DFT results

We ran PW91 on In₂BAlN₄ [#82] and found that its V/N is 11.6 A^3/atom.
When elemental iron [#225] is calculated with PET-OMat-S (machine-learned potential), the V/N is 10.3 A^3/atom. In the lab, it shows a volume of 11.58 Å³/atom (diffraction).
When HgZn₅S₆ [#156] is calculated with PBE, the V/N is 21.2 A^3/atom.
When Ti2WCN2 [Imm2] is calculated with MS2 (remark: doubtful: it includes the strain energy of another functional's geometry), the E_f is -1.02 eV/atom.
When ordered Cd₀.₅Zn₀.₅Se [#115] (ε_biax = +3% in the (001) plane) is calculated with PBEsol, the calculated band gap is 0.72 eV. In the lab, unstrained Cd0.5Zn0.5Se (alloy, F-43m) shows a band gap of 2.1 eV (experimental value quoted from Adachi's 2009 compilation).
When WMoO4 [P-6m2] is calculated with PBE+D3(BJ), the calculated band gap is 0.44 eV.
When LuF3 [P-3m1] (at 8 GPa) is calculated with PBEsol (remark: doubtful), the cell parameter a is 3.705 Å, the c lattice constant is 4.135 Å, the avg. NN distance rNN is 2.136 Å, the minimum distance from Lu to its nearest neighbors is 2.068 Å and the maximum first-shell bond length around lutetium is 2.204 Å.
We ran PBE on Pb₂SiN₂Cl₂ [#12] (remark: doubtful) and found that its V/N is 23.1 A^3/atom.